DFT results

- MnNiSb2 [P-3m1]: r²SCAN+rVV10 heat of formation -0.2 eV per atom
- Li2MgCl4 [I-4]: PBE theoretical density 1.71 g cm⁻³, energy above the convex hull of competing phases 36 meV atom⁻¹, cohesive energy of the solid 3.34 eV per atom
- disilyl telluride [Pnn2]: r²SCAN+D4 lattice energy 48.3 kJ mol⁻¹
- Ni9Ga7 [Immm]: r2SCAN compression modulus 181 GPa
- Rb2NaRuCl6 [P-3m1]: r²SCAN+rVV10 (remark: the magnetic order is undecided) net spin moment 0.0 μ_B/atom
- Pr2(CN2)3 [C2/m]: r2SCAN theoretical density 4.19 g cm⁻³, energy above the convex hull of competing phases -322 meV atom⁻¹
- Rb3V5O14 [P31m]: r²SCAN+U heat of formation -2.4 eV per atom
- HfNF [P4/nmm]: HSE06 calculated minimum direct energy gap 3.65 eV
- Ti4Co4Be2Si5 [I4/mmm]: r2SCAN volume 12 Å³ per atom
- ZrFe4Al [F-43m]: r2SCAN volume 14 Å³ per atom
- Fe2VO5 [Cc]: r²SCAN+U theoretical density 4.87 g cm⁻³, energy above the convex hull of competing phases 18 meV atom⁻¹
- ZrTiFe4 [P-3m1]: r2SCAN net spin moment 1.2 μ_B/atom
- niobium dioxide [I41/a]: DD-r²SCANH with spin-orbit coupling energy by which the lowest direct gap exceeds the band gap with the DD-r2SCANH functional 0.29 eV
- CrZrF6 [P-1]: r²SCAN+U calculated minimum direct energy gap 1.84 eV
- K2PtO2 [Immm]: r²SCAN+rVV10 volume 17 Å³ per atom
- CuCl2 [P21/c]: r2SCAN largest local moment 0.49 μB, magnetization 0.00 T, energetic preference for ferromagnetism over the lowest-lying alternative ordering -58 meV per magnetic atom [experimental value: CuCl2 (monoclinic layered, C2/m): ordered moment = 0.5 μB (for Cu, 2 K, neutron powder diffraction)]
- Zn2HfSe4 [Cccm]: r²SCAN+rVV10 net spin moment 0.0 μ_B/atom
- cesium metavanadate [Pbcm]: r²SCAN+U heat of formation -2.4 eV per atom
- TlRh2SbO6 [R-3]: r²SCAN+rVV10 net spin moment 0.0 μ_B/atom
- Tl2Pt(CN)4 [P-1]: r2SCAN theoretical density 4.78 g cm⁻³, energy above the convex hull of competing phases 204 meV atom⁻¹, cohesive energy of the solid 5.24 eV per atom [experimental value: Tl2Pt(CN)4 (phase not stated): density = 5.44 g/cm³ (single crystal, X-ray density from cell volume, orthorhombic, X-ray diffraction)]
- Ce3Si2B12 [Cmmm]: r2SCAN volume 12 Å³ per atom
- lithium zinc nitride [P63/mmc]: r2SCAN net spin moment 0.0 μ_B/atom
- KTlAg2S2 [Pm]: DD-r²SCANH with spin-orbit coupling energy by which the lowest direct gap exceeds the band gap with the DD-r2SCANH functional 0.29 eV
- Rb2NaAlP2 [Ibam]: r2SCAN net spin moment 0.0 μ_B/atom
- Pb2AlCl7 [Pmn21]: r²SCAN+rVV10 volume 28 Å³ per atom
- lithium orthothiostannate [I222]: r2SCAN heat of formation -1.2 eV per atom
- KNaMnI4 [P-4]: r2SCAN heat of formation -1.2 eV per atom
- LiV3O6 [Pnnm], double counting: following, kelvin: 600: PBEsol+DMFT at 600 K, paramagnetic largest persistent on-site moment along one axis in the paramagnetic DMFT solution 1.9 μB, max. local √⟨m_z²⟩ (DMFT) 2.16 μB
- KTiTaO5 [P21/m]: r2SCAN modulus of elasticity in shear 26.1 GPa, elastic modulus 70 GPa
- Ba8Bi4H2O [I4/mmm]: GW (G0W0 from HSE06) calculated band-gap energy 1.4 eV
- ScMnCoRu [F-43m]: r2SCAN volume 14 Å³ per atom
- CaLa2Ag2 [P4/mbm]: r2SCAN theoretical density 5.85 g cm⁻³, cohesive energy of the solid 3.35 eV per atom, D(EF) 1.327 per eV per atom